- wurtzite indium(III) antimonide, +0.5% biaxial strain in the (11-20) plane: revPBE+D3(BJ) mean atomic volume 35.0 Å³/atom [measured: unstrained InSb (F-43m): volume = 34.12 Å³/atom (diffraction)]
- B2CS in R3m, No. 160, +1.2% biaxial strain in the (11-20) plane: PET-MAD-S 1.6 (machine-learned potential) mean atomic volume 9.3 Å³/atom